{"formula": "ordered In0.75Al0.25P", "sg": "P-43m", "case": "+2.4% biaxial strain in the (001) plane", "xc": "GW (G0W0 from PBEsol)", "calculated smallest valence-to-conduction band gap at the same k-point [eV]": 1.426, "experiment": "In0.75Al0.25P (alloy, P63mc): band gap 2.05 eV (nanostructure, 300 K, cathodoluminescence)"}
{"formula": "SnHf3S8", "sg": "P2/m", "xc": "PBE+D3(BJ)", "calculated smallest valence-to-conduction band gap at the same k-point [eV]": 1.119}
{"formula": "TiSrO3", "sg": "P4mm", "case": "at 20 GPa", "xc": "GGA-PBE", "calculated smallest valence-to-conduction band gap at the same k-point [eV]": 2.365, "experiment": "TiSrO3 (perovskite, Pm-3m) at ambient pressure: smallest direct gap 3.75 eV (ellipsometry)"}
{"formula": "B1 PbSe", "case": "-3% uniaxial strain along [111], other dimensions held", "xc": "mBJ", "calculated smallest valence-to-conduction band gap at the same k-point [eV]": 0.901, "experiment": "unstrained PbSe (rocksalt, Fm-3m): smallest direct gap 0.29 eV (300 K)"}
{"formula": "AlGa3In2P6", "sg": "Cm", "case": "+1.5% uniaxial strain along [010]", "xc": "PBE0@PBE", "calculated smallest valence-to-conduction band gap at the same k-point [eV]": 2.603}
{"formula": "Zr2AlTlO6", "sg": "Amm2", "case": "on the lattice of TlGaZr2O6", "xc": "HSE06@PBE", "calculated smallest valence-to-conduction band gap at the same k-point [eV]": 3.840}
{"formula": "cubic BN", "case": "at 6 GPa", "xc": "HSE06@PBE", "calculated smallest valence-to-conduction band gap at the same k-point [eV]": 10.62, "experiment": "BN (hexagonal (layered), P63/mmc): smallest direct gap 6.42 eV (film, 300 K, photocurrent excitation spectroscopy)"}
{"formula": "Ga2MgS2Se2", "sg": "C2", "case": "+1.5% biaxial strain in the (001) plane", "xc": "GGA-PBEsol", "calculated smallest valence-to-conduction band gap at the same k-point [eV]": 2.163}